Formula & Symmetry & Case & Method & Remark & Result & observed \\
\hline
Pt$_6$Fe$_7$(10$\bar{1}$1) surface & R$\bar{3}$m & 12.2 Å film & PET-OMat-S (machine-learned potential) & - & γ$_{surf}$ 1.96 J/m² & - \\
HfGeSe & P4/nmm & (100) surface, 14.7 Å film & HSE06 & - & calculated E$_{gap}$ 0.00 eV & - \\
Ga$_4$CuIr$_3$Sr$_2$ & P$\bar{4}$m2 & neutral hydrogen interstitial, 30-atom cell, from the pure elements & r2SCAN+SOC & doubtful: it includes the strain energy of another functional's geometry & formation enthalpy 0.04 eV & - \\
L12 Ni3Ge & Pm-3m & Cd substituting for Ge, 1 in 8 & r2SCAN & - & cell parameter a 3.552 Å; mean distance between the dopant and its 12 nearest neighbours 2.581 Å; relative change in volume per atom 1.676 % & - \\
AgPd$_2$Ca$_3$ & P4/mmm & - & HSE06 & doubtful: it includes the strain energy of another functional's geometry & heat of formation -0.59 eV atom⁻¹ & - \\
FeRuPd2Ni4B4 & Amm2 & - & r2SCAN & - & crystal density 9.042 g/cc; mean nearest-neighbour (NN) spacing 2.175 Å; cell parameter a 4.433 Å; b-axis lattice constant 7.372 Å; c lattice constant 7.280 Å; average distance d$_{avg}$ from Fe to the 15 nearest atoms 2.575 Å & - \\
AlTi$_3$C & R$\bar{3}$m & lead-for-titanium substitution, 1 in 21 & PBEsol & - & substitutional energy 4.79 eV & - \\
Ge$_5$Si(100) surface & P2$_1$/m & 13.8 Å film, hydrogen-capped & r2SCAN & - & EA 3.52 eV & - \\
Y2FeC2 & C2/m & neutral Y vacancy (5-fold site), 30-atom cell & PBEsol & - & density of electronic states g(E) within roughly 0.4 eV on either side of the Fermi level 0.608 states/eV per atom; spin polarization near the Fermi level 7.18 %; M$_{tot}$ per cell 2.732 Bohr magnetons; maximum spin magnetic moment on a single atom 0.729 Bohr magnetons & - \\
Al$_{11}$NaN$_{12}$ & P1 & close pair & r2SCAN & - & M$_{tot}$ per cell 4 Bohr magnetons; maximum spin magnetic moment on a single atom 0.672 Bohr magnetons & - \\
Ti$_2$Si(10$\bar{1}$0) surface & P6$_3$/mmc & 15.2 Å film & HISS & - & work function φ 4.05 eV & - \\
Al$_5$In$_2$Sb$_7$ & I$\bar{4}$m2 & cadmium-for-aluminum substitution (site 3 of 3), 1 in 10 & r2SCAN-L & doubtful: it includes the strain energy of another functional's geometry & substitutional energy 0.82 eV & - \\
In$_7$P$_6$Sb & R3m & neutral phosphorus-site vacancy (site 2 of 6), 42-atom cell & r2SCAN & - & average displacement of first-nearest-neighbor atoms away from the defect site -0.275 Å; maximum host-atom displacement Δr$_{max}$ 0.452 Å & - \\
SrCa3Ge2 & Pmc21 & (110) surface, 12.8 Å film & PET-OMat-S (machine-learned potential) & - & γ$_{surf}$ 0.61 J/m² & - \\
Ca1 N2 Sn1 & R$\bar{3}$m & neutral Ca on the Sn site (Ca$_{Sn}$), 28 atoms per supercell & DD-r2SCANH & doubtful: the moment doesn't fit the electron count, so bands are partly filled on this k-mesh & calculated largest energy gap near the Fermi level 2.501 eV; calculated HOMO-LUMO gap 0.000 eV; M$_{tot}$ per cell 1.75 Bohr magnetons; maximum spin magnetic moment on a single atom 0.189 Bohr magnetons & undoped Ca1 N2 Sn1 (R-3m): band gap = 2.3 eV (UV-vis diffuse reflectance) \\
iron diindium tetrasulfide (FeIn$_2$S$_4$) & I$\bar{4}$2m & (101) facet, 14.8 Å film & PBEsol & - & mean nearest-neighbour (NN) spacing 2.302 Å; vertical distance between the film's topmost and bottommost nuclei 13.68 Å; closest atom–atom distance 2.194 Å & - \\